Calculations on columbium carbide (Immm) with GGA-PBE yield a V/N of 11.3 Å³ per atom. Measurements on NbC (Fm-3m) find a volume of 11.16 Å³/atom (diffraction).

Calculations on ordered Sn0.5Ge1.5HfN4 (Pm) with GGA-PBE yield a V/N of 14.8 Å³ per atom.

With MACE-MPA-0 (machine-learned potential), we obtain for the cobalt hafnium silicide Co2HfSi2 (I4/mmm) a V/N of 13.5 Å³ per atom.

Calculations on the Co-Al compound Co3Al4 (C2/m) with GGA-PBEsol yield a V/N of 13.8 Å³ per atom.

With r²SCAN, we obtain for the magnesium zinc cadmium oxide Mg2ZnCd3O6 (Cm) a V/N of 14.0 Å³ per atom.

With PET-MAD-S 1.6 (machine-learned potential), we obtain for TiTaSi4 (P21/m) a V/N of 14.3 Å³ per atom.

Calculations on Zn2SSe (P3m1) with GGA-PBEsol yield a V/N of 20.7 Å³ per atom.

Calculations on antifluorite dilithium oxide with SevenNet-l3i5 (machine-learned potential) yield a V/N of 8.4 Å³ per atom. Experiment gives it a volume of 8.26 Å³/atom (diffraction).

With revPBE+D3(BJ), we obtain for ordered SnTe0.25S0.75Se (P3m1) (remark: doubtful: it relaxed to a cell whose proportions differ from the given one's by over 8%) a V/N of 24.9 Å³ per atom.

Calculations on SnGe3O8 (P2) with rigid-ion Morse (force field) yield a V/N of 9.9 Å³ per atom.

Calculations on ordered Ga0.4Al0.6As (Cm) with PET-OMat-S (machine-learned potential) yield a V/N of 23.7 Å³ per atom.

Calculations on Ta2NbVO10 (Pm) with PET-OMat-S (machine-learned potential) yield a V/N of 13.8 Å³ per atom.

Calculations on Cd2Hg2TeSe3 (P3m1) with GGA-PBEsol yield a V/N of 30.1 Å³ per atom.

With GGA-PBE, we obtain for Ti6CN5 (C2/m) a V/N of 9.7 Å³ per atom.

Calculations on zircon-type LuPO4 (I41/amd) with GGA-PBEsol yield a V/N of 11.5 Å³ per atom. In the lab, it shows a volume of 11.45 Å³/atom (diffraction).

With CHGNet 0.3.0 (machine-learned potential), we obtain for spinel zinc iron oxide (remark: not the ground state) a V/N of 11.2 Å³ per atom. When it is measured, the volume is 10.74 Å³/atom (diffraction).

With r²SCAN, we obtain for Ga2AlAsSb2 (Imm2) a V/N of 26.9 Å³ per atom.

With r²SCAN, we obtain for ordered Mg0.75Zn0.25Se (Cmmm) a V/N of 20.0 Å³ per atom.

With GGA-PBE, we obtain for In2TeS (Pmn21) a V/N of 30.8 Å³ per atom.

With PET-OMat-S (machine-learned potential), we obtain for ordered Ga0.8Al0.2As (Imm2) a V/N of 23.8 Å³ per atom.

With GGA-PBE, we obtain for titanium(IV) oxide (P6_222) a V/N of 20.2 Å³ per atom. Experiment gives TiO2 (P42/mnm) a volume of 10.41 Å³/atom (diffraction).

Calculations on NiAs-type nickel bismuthide with r²SCAN yield a V/N of 19.2 Å³ per atom.

Calculations on LiNbO3-type magnesium metasilicate with PET-OMat-S (machine-learned potential) yield a V/N of 8.6 Å³ per atom. Experiment gives MgSiO3 (Pbca) a volume of 10.39 Å³/atom (diffraction).

With MACE-MPA-0+D3(BJ) (machine-learned potential), we obtain for the yttrium scandium aluminum oxide YScAl2O6 (R3) a V/N of 10.7 Å³ per atom.